First-principles data

Calculations on MnAlSi [Pnma, no. 62] with GGA-PBEsol yield a computed max. energy gap near EF of 0.402 eV and a computed occupied-unoccupied gap of 0.402 eV.
With vdW-DF2, we obtain for a Pt atom occupying a Ni lattice site (PtNi) in barium nickelate [P6_3mc, no. 186] (1 in 6) a computed max. energy gap near EF of 1.138 eV and a computed occupied-unoccupied gap of 1.138 eV.
Calculations on a neutral Li interstitial (Li_i) in Cu2Ti3O8 [C2/m, no. 12] (26-atom cell) with HSE (remark: not the ground state; doubtful: the run may have ended in a false, metastable or unconverged electronic or spin state) yield a computed max. energy gap near EF of 2.448 eV, a computed occupied-unoccupied gap of 0.000 eV and a largest atomic spin magnetic moment of 0.660 μ_B.
With rev-vdW-DF2, we obtain for a Sn atom occupying a Ga lattice site (SnGa) (site 2 of 7) in InGa7P5As3 [Pm, no. 6] (1 in 28) a computed max. energy gap near EF of 0.633 eV and a computed occupied-unoccupied gap of 0.000 eV.
Calculations on Sn4GeSi3 [Amm2, no. 38] with HSE12s yield a computed max. energy gap near EF of 0.539 eV and a computed occupied-unoccupied gap of 0.539 eV.
Calculations on Cd5ZnSTe5 [Pmm2, no. 25] with DD-PBE0+SOC yield a computed max. energy gap near EF of 0.889 eV and a computed occupied-unoccupied gap of 0.889 eV.
Calculations on a Se atom occupying an As lattice site (SeAs) in InAl3AsSb3 [P1, no. 1] (1 in 4) with HSE yield a computed max. energy gap near EF of 0.759 eV and a computed occupied-unoccupied gap of 0.000 eV.
With GW (G0W0 from r2SCAN), we obtain for a Bi atom occupying a Ti lattice site (BiTi) in TiC2O6 [P2_1/c, no. 14] (1 in 4) a computed max. energy gap near EF of 1.885 eV and a computed occupied-unoccupied gap of 1.446 eV.
With r2SCANh, we obtain for SnSb2Te4 [R-3m, no. 166] a computed max. energy gap near EF of 0.669 eV and a computed occupied-unoccupied gap of 0.669 eV.
With RS-DDH, we obtain for Bi substituting for Mg (6-fold site) in Mg2TiO4 [P4122] (1 in 8) (remark: doubtful) a computed max. energy gap near EF of 2.401 eV.
With r²SCAN, we obtain for an As atom occupying an O lattice site (AsO) (2-fold site) in Rb3NaW2O8 [P-3m1, no. 164] (1 in 16) (remark: doubtful: the cell's symmetry or starting geometry may have kept it from a lower structure) a computed max. energy gap near EF of 2.624 eV and a computed occupied-unoccupied gap of 0.000 eV.
With HSE, we obtain for an Al atom occupying a Zn lattice site (AlZn) (site 3 of 3) in Be2Cd2Zn3S7 [Cm, no. 8] (1 in 6) a computed max. energy gap near EF of 2.890 eV and a computed occupied-unoccupied gap of 0.000 eV.
Calculations on In2Ga3AlP6 [Pm, no. 6] with PBEsol+D3(BJ) yield a computed max. energy gap near EF of 1.108 eV and a computed occupied-unoccupied gap of 1.108 eV.
Calculations on RaI4 [P-1, no. 2] with r²SCAN yield a computed max. energy gap near EF of 1.794 eV and a computed occupied-unoccupied gap of 1.794 eV.
Calculations on Na2CdGeSe4 [I-4] with DD-r2SCANH yield a computed max. energy gap near EF of 3.203 eV and a computed occupied-unoccupied gap of 3.203 eV.
Calculations on a neutral S antisite on the Se site (SSe) in Sb4SSeTe4 [R3m, no. 160] (40-atom cell) with HISS yield a computed max. energy gap near EF of 0.271 eV and a computed occupied-unoccupied gap of 0.271 eV.
With r²SCAN, we obtain for an In atom occupying a Hf lattice site (InHf) (site 2 of 2) in Hf3ZrO8 [I-42m, no. 121] (1 in 12) a computed max. energy gap near EF of 4.888 eV and a computed occupied-unoccupied gap of 0.000 eV.
With GGA-PBEsol, we obtain for HfSn2SiO8 [I-4m2, no. 119] a computed max. energy gap near EF of 2.414 eV and a computed occupied-unoccupied gap of 2.414 eV.
Calculations on GeI2 [R-3m] with DD-r2SCANH yield a computed max. energy gap near EF of 2.825 eV and a computed occupied-unoccupied gap of 2.825 eV. As measured, GeI2 (P-3m1) has a band gap of 2.59 eV (optical measurement).
With BEEF-vdW, we obtain for a neutral vacancy on the Cl sublattice (VCl) (3-fold site) in NaAgCl6 [P-1, no. 2] (32-atom cell) a computed max. energy gap near EF of 1.501 eV and a computed occupied-unoccupied gap of 0.378 eV.
Calculations on a Cu atom occupying a Pt lattice site (CuPt) (site 2 of 3) in platinum(II) sulfide [P4_2/m, no. 84] (1 in 16) with HSE yield a computed max. energy gap near EF of 0.714 eV and a computed occupied-unoccupied gap of 0.000 eV. Experiment gives PtS (tetragonal, B17, P42/mmc) a band gap of 0.64 eV (polycrystal, thermal gap, p-type).
Calculations on a neutral O interstitial (O_i) in KNaTiF6 [P312, no. 149] (27-atom cell) with HSE yield a computed max. energy gap near EF of 5.195 eV and a computed occupied-unoccupied gap of 5.195 eV.
With HSE, we obtain for Mg6TiO8 [Fm-3m] a computed max. energy gap near EF of 5.457 eV and a computed occupied-unoccupied gap of 5.457 eV.
Calculations on Zn substituting for Ga in Cu2Ga2Se3Te [C2] (1 in 8) with HSE yield a computed max. energy gap near EF of 1.304 eV and a computed occupied-unoccupied gap of 0.000 eV.
With LDA, we obtain for a neutral Y vacancy in YGaSe2 [R-3m] (28-atom cell) a computed max. energy gap near EF of 0.612 eV and a computed occupied-unoccupied gap of 0.000 eV.
Calculations on a neutral Se interstitial in Ca5MnSe6 [C2/m] (36-atom cell) with DSH yield a computed max. energy gap near EF of 3.216 eV, a computed occupied-unoccupied gap of 3.216 eV, a M_tot per cell of 15 μ_B and a largest atomic spin magnetic moment of 4.786 μ_B.
With HSE, we obtain for CoCuF6 [C2/m] (remark: doubtful: the run may have ended in a false, metastable or unconverged electronic or spin state) a computed max. energy gap near EF of 2.562 eV and a computed occupied-unoccupied gap of 2.562 eV.
Calculations on La2BiO5 [C2, no. 5] with HSE yield a computed max. energy gap near EF of 2.135 eV and a computed occupied-unoccupied gap of 2.135 eV.
With HSE12, we obtain for a neutral Te antisite on the S site (TeS) (site 1 of 4) in a sheet of Sb6S4Te5 (30-atom cell) a computed max. energy gap near EF of 1.289 eV and a computed occupied-unoccupied gap of 1.289 eV.
Calculations on a Hg atom occupying an Al lattice site (HgAl) in KAg2AlF6 [R-3, no. 148] (1 in 4) with HSE12 yield a computed max. energy gap near EF of 3.907 eV, a computed occupied-unoccupied gap of 0.000 eV, a M_tot per cell of 1 μ_B and a largest atomic spin magnetic moment of 0.154 μ_B.
With DD-RSH-CAM, we obtain for Cd2Zn2S3Se [Fmm2] a computed max. energy gap near EF of 2.768 eV and a computed occupied-unoccupied gap of 2.768 eV.
With r²SCAN, we obtain for a neutral Ga antisite on the In site (GaIn) in In2Ga3N5 [Imm2, no. 44] (30-atom cell) a computed max. energy gap near EF of 0.955 eV and a computed occupied-unoccupied gap of 0.955 eV. As measured, In2Ga3N5 (alloy, P63mc) has a band gap of 2.05 eV (film, optical transmission).